Computed values

Calculations on a neutral Hf vacancy in HfPtSi (F-43m) (24-atom cell, from the pure elements) with optB88-vdW yield a defect formation energy of 4.95 eV.

Calculations on Si₆CN₇ (#6) (dopant pair: middle) with DFT-r2SCAN (remark: doubtful: it includes the strain energy of another functional's geometry) yield a pair association energy (negative favors association) of -0.097 eV.

When BaZrO3 (Pm-3m) is measured, the band gap is 5.1 eV (powder, UV-vis diffuse reflectance). Calculations on cubic barium zirconate with DFT-PBE yield a calculated max. energy gap near EF of 3.119 eV and a calculated occupied-unoccupied gap of 3.119 eV.

With DFT-PBE, we obtain for Co₃Cu(111) surface (#221) (thickness t = 8.2 Å) (remark: doubtful) a N(E) within ~0.2 eV of EF of 1.015 states/eV per atom and a spin polarisation near the Fermi level of -66.37 %.

Calculations on Ge4Si3 (Cm) with DFT-PBE yield a unit cell dimension a of 6.900 Å, a unit-cell edge length b of 3.984 Å and a lattice constant c of 22.87 Å.

With DFT-r2SCAN, we obtain for the neutral nickel vacancy (V_{Ni}) in MnP-type nickel monosilicide (32-atom supercell, Ni-rich conditions) (remark: doubtful: it includes the strain energy of another functional's geometry) a defect formation energy of 2.20 eV.

Calculations on the neutral oxygen vacancy (V_{O}) (site 4 of 5) in MgZn₄O₅ (#160) (supercell size: 30 atoms) with DFT-PBE yield a mean outward displacement of first-shell atoms from the defect site of -0.187 Å and a largest displacement magnitude among host-lattice atoms of 0.261 Å.

Calculations on delta-TaNi₃(100) surface (thickness t = 4.3 Å) with DFT-PBE yield an average nearest-neighbor distance of 2.455 Å, a slab thickness between the outermost nuclei of 2.230 Å and a minimum nearest-neighbour distance of 2.452 Å.

Calculations on ThAg₂(112̄0) surface (#191) (thickness t = 4.8 Å) with DFT-r2SCAN yield a surface energy of 1.26 J m⁻².

With DFT-PBE, we obtain for a neutral S vacancy (site 3 of 3) in Nb2S3Se (P3m1) (24-atom cell) a N(E) within ~0.4 eV of EF of 0.573 states/eV per atom.

With DFT (LDA), we obtain for magnesium at the bismuth position (Mg_{Bi}) (site 1 of 2) in Bi₂GaAlO₆ (#146) (1-in-8 replacement) a ΔE_sub of -1.26 eV.

Calculations on Al₅InP₂As₃Sb (#1) with DFT-PBE yield a bulk modulus K of 65 GPa.

With DFT-PBE, we obtain for Hf₄Ni₄SiGe₃ (#215) a formation enthalpy of -0.76 eV/atom.

Calculations on a neutral Ga-on-Al antisite in Ga3AlN2As2 (Cmm2) (32-atom cell, from the pure elements) with PET-OMAD-S (machine-learned potential) yield a defect formation energy of 0.92 eV.

With DFT-r2SCAN, we obtain for Cl substituting for O (site 2 of 2) in NaCaBO3 (C2/c) (5.56% Cl) a calculated max. energy gap near EF of 2.892 eV and a calculated occupied-unoccupied gap of 0.000 eV.

Calculations on a two-dimensional (2D) nanosheet of Hf₂ZrSe₆ (#12) (1L) with DFT (LDA) yield a calculated bandgap of 0.34 eV.